crystal & symmetry & case & method & remark & result & lab value \\
\hline
orthorhombic AlCu$_2$Mo & Cmmm & - & rev-vdW-DF2 & - & density of states within about 0.4 eV of the Fermi level 0.303 states/eV per atom & - \\
hexagonal LiO & - & - & DD-RSH-CAM & - & calculated band gap 7.0 eV & optical gap 3.0 eV (powder, 295 K, UV/Vis diffuse reflectance) \\
MgAgAl4 & C2/m & +2.4% biaxial strain in the (001) plane & SCAN & - & density of states within about 0.2 eV of the Fermi level 0.351 states/eV per atom & - \\
tetragonal MgCsRbBr$_2$Cl$_2$ & I4mm & - & r²SCAN+D3(BJ) & doubtful: it includes the strain energy of another functional's geometry & energy of formation -2.2 eV per atom & - \\
ZrTaAlC & P-6m2 & - & DFT (r2SCAN) & - & volume 16 Å³ per atom & - \\
trirutile-type Bi$_2$MgO$_6$ & - & uniaxial strain ε = +3% along [001] & DFT (r2SCAN) & - & lattice constant a 4.795 Å; lattice constant c 10.05 Å; density 7.734 g/cm³; mean distance to the nearest neighbour 2.081 Å; shortest distance from Mg to its first shell of neighbours 2.058 Å; longest distance from Mg to its first shell of neighbours 2.121 Å & unstrained Bi2MgO6 (trirutile, P42/mnm): a = 4.826, c = 9.719 Å (X-ray diffraction) \\
tetragonal ZnCdMg$_2$O$_4$ & P-4m2 & under 8 GPa pressure & GW (G₀W₀@r²SCAN) & - & calculated band gap 3.4 eV & - \\
tetragonal HfRb$_2$BrI$_5$ & I4mm & - & PET-MAD-S 1.6 (machine-learned potential) & - & volume 42 Å³ per atom & - \\
trigonal BeMgPH & P3m1 & - & PET-OMAD-S (machine-learned potential) & - & lowest optical phonon at the zone centre (negative if imaginary) 165.5 cm⁻¹ & - \\
tetragonal ScRbF$_2$BrCl & I4/mmm & - & DFT-PBEsol & - & energy of formation -2.9 eV per atom & - \\
tetragonal RhCuLaGe$_2$ & I-4m2 & - & hybrid DFT (HSE06) & - & density of states within about 0.2 eV of the Fermi level 0.518 states/eV per atom & - \\
SnZnO2 & I41/amd & - & SevenNet-0 (machine-learned potential) & - & volume 14 Å³ per atom & - \\
trigonal Au$_2$HfSc$_2$ & P-3m1 & - & SCAN & - & density of states within about 0.2 eV of the Fermi level 0.849 states/eV per atom & - \\
ZrHfO4 & I41/a & - & DFT (LDA) & - & energy of formation -3.9 eV per atom & - \\
tetragonal Al$_2$NiTi & P4/mmm & - & TM & - & energy of formation -0.6 eV per atom & - \\
rhombohedral Ga$_2$TeSe & R3m & - & optB88-vdW & - & lowest optical phonon at the zone centre (negative if imaginary) 56.19 cm⁻¹ & - \\
cubic InNiPdSc & F-43m & - & optPBE-vdW & - & bulk modulus 116 GPa & - \\
cubic RhVSb & F-43m & under 7.5 GPa pressure & DFT (r2SCAN) & - & lattice constant a 5.958 Å; density 8.656 g/cm³; mean distance to the nearest neighbour 2.580 Å; shortest distance from V to its first shell of neighbours 2.580 Å; longest distance from V to its first shell of neighbours 2.580 Å; change in volume -4.294 % & - \\
tetragonal SnPbS$_2$ & P4/nmm & - & DFT-PBEsol & - & energy of formation -0.5 eV per atom & - \\
HfSi2GeO8 & Cmm2 & - & DFT-PBEsol & - & static permittivity 34 & - \\
V2SSe2Te & P3m1 & - & r²SCAN+rVV10 & without LO-TO splitting & top optical phonon 345 cm⁻¹ & - \\
tetragonal Ag$_3$AuPt$_2$ & P4/mmm & under 3 GPa pressure & vdW-DF-C09 & - & volume 16 Å³ per atom & - \\
orthorhombic In$_3$RhPd$_5$Gd$_3$ & Imm2 & - & hybrid DFT (HSE06) & - & net moment 1.8 μB per atom & - \\
orthorhombic NbTiN$_2$ & Pmm2 & - & DFT-PBEsol & - & Poisson's ratio (Hill average) 0.243; longitudinal speed of sound in a polycrystal 8.906 km/s; transverse speed of sound in a polycrystal 5.188 km/s; elastic Debye temperature 792.9 K & - \\
tetragonal VSb$_2$ & I4/mcm & (110)-plane biaxial strain: -3%, cell clamped out of plane & PBEsol+DMFT & - & calculated band gap 0.0 eV & - \\
tetragonal W$_2$GeP & P4mm & - & HSEsol & - & density of states within about 0.2 eV of the Fermi level 0.277 states/eV per atom; mean Fermi velocity 6.050 10⁵ m/s; shear modulus (Hill average) 182.4 GPa; Young's modulus (Hill average) 442.8 GPa; elastic constant C11 452.2 GPa; elastic constant C12 180.7 GPa & - \\
RhAl3S6 & R-3 & - & WC & - & volume 17 Å³ per atom & - \\
skippenite (Bi$_2$Se$_2$Te) & R-3m & (0001) biaxial strain, ε = -0.75% & rVV10 & - & lowest optical phonon at the zone centre (negative if imaginary) 41.09 cm⁻¹ & - \\
Pb4SSe2Te & P2/m & +1.6% biaxial strain in the (001) plane & mBJ & - & calculated smallest direct gap 0.774 eV & - \\
tetragonal TiSc$_4$C$_4$ & I4/m & - & MACE-MPA-0 (machine-learned potential) & - & lowest optical phonon at the zone centre (negative if imaginary) 217.9 cm⁻¹ & - \\
orthorhombic AlSc$_3$N$_4$ & Amm2 & - & HISS & doubtful: the cell and its end members may not have kept one structure & energy of mixing from AlN and ScN in the P42/mnm structure 72.51 meV/atom & - \\
MgLa2GeO6 & R-3 & at 5 GPa & DFT-PBEsol & - & calculated band gap 4.4 eV & - \\